HgZn₅S₄Se₂ (Cm), under biaxial strain of +1.5% in the (001) plane, other dimensions fixed by r²SCAN → calculated band-gap energy 1.32 eV
SiGeO₄ (I4₁md) by r2SCAN+rVV10 → calculated band-gap energy 3.81 eV
Lu₂ScAlO₆ (I4/m) by GGA-PBEsol → calculated band-gap energy 3.58 eV
MgCd₂S₂Se (P3m1), under biaxial strain of -2.4% in the (11-20) plane, other dimensions fixed by HSE06@PBE → calculated band-gap energy 2.08 eV
GaAl₅P₃As₃ (P3m1) by LDA → calculated band-gap energy 1.27 eV
HfZrNbN₃ (I4mm) by rSCAN → calculated band-gap energy 0.00 eV
cubic perovskite barium metastannate by GW (G₀W₀@PBE) → calculated band-gap energy 2.18 eV; vs observed: band gap 3.0 eV
In2Ga2AlSb5 (Imm2) by GGA-PBE → calculated band-gap energy 0.00 eV
NiAs-type titanium monosulphide, -0.8% [0001] uniaxial strain by LDA → calculated band-gap energy 0.00 eV
Ba₂SbNbO₆ (P4/mmm) by SCAN → calculated band-gap energy 0.00 eV
spinel MgRh₂O₄ (Fd-3m), -1% [001] uniaxial strain by HSE06@PBE (remark: doubtful: the step to a band edge, which was taken from another method's bands, may not hold here) → calculated band-gap energy 2.92 eV
K₄AgAuBi₂ (C2/m), biaxially strained by +1% in the (100) plane by HSE06@PBE → calculated band-gap energy 1.40 eV
K₂AuBiI₆ (Fm-3m) by mBJ (remark: doubtful: the gap is so narrow that the bands may be crossed or inverted) → calculated band-gap energy 0.13 eV
CsBiZr₂O₆ (P4/mmm) by HSE06@PBE → calculated band-gap energy 3.37 eV
lithium bismuthate (R-3c) by HSE → calculated band-gap energy 1.69 eV; vs observed: LiBiO3 (Pccn): optical gap 1.7 eV (diffuse reflectance)
Ru6GaSn (P-6m2), on the lattice of Mn6GaSn by GGA-PBEsol → calculated band-gap energy 0.00 eV
CoIr₂Si₆ (I4/mmm) by PW91 → calculated band-gap energy 0.00 eV
Pb₄SeTe₃ (R-3m) by PBEsol0 → calculated band-gap energy 1.37 eV
WSeTe, 2D sheet by GGA-PBEsol → calculated band-gap energy 1.41 eV
Sc4InN5 (Immm), -0.75% biaxial strain in the (100) plane by GGA-PBEsol → calculated band-gap energy 0.50 eV
Ga3AlIn2N6 (P31m) by HSE06@PBE → calculated band-gap energy 2.40 eV
SnGe (I-4m2) by revPBE → calculated band-gap energy 0.00 eV
GaAlAsSb (P3m1), biaxially strained by -1% in the (0001) plane by PBE0 (remark: doubtful: the run may have ended in a false, metastable or unconverged electronic or spin state) → calculated band-gap energy 0.52 eV
BiTaCl8 (P2) by HSE06@PBE → calculated band-gap energy 3.47 eV
NbMoO₄ (C2/m), biaxially strained by -2.4% in the (010) plane by GGA-PBEsol → calculated band-gap energy 0.00 eV
TaPtAl2 (Pmc21), -1% uniaxial strain along [001] by GGA-PBEsol → calculated band-gap energy 0.00 eV
Ge₃Si₂C₃ (Pm), biaxially strained by +1.6% in the (100) plane by GGA-PBEsol → calculated band-gap energy 0.00 eV
SnSi₅Ge₆ (Pmm2), -1.5% [100] uniaxial strain by revPBE (remark: doubtful: the gap is so narrow that the bands may be crossed or inverted) → calculated band-gap energy 0.14 eV
diarsenic tritelluride, 2D sheet, biaxial strain ε_∥ = +1.6% by LDA+SOC → calculated band-gap energy 0.42 eV
lanthanum oxytelluride (I4/mmm), biaxially strained by +1% in the (001) plane by HSE → calculated band-gap energy 2.83 eV
Y₆ScInN₈ (C2/m) by r²SCAN → calculated band-gap energy 0.90 eV
cubic strontium tin oxide (Pm-3m), under an applied pressure of 2.5 GPa by LDA → calculated band-gap energy 1.82 eV; vs observed: SrSnO3 (Pnma) at ambient pressure: band gap 4.1 eV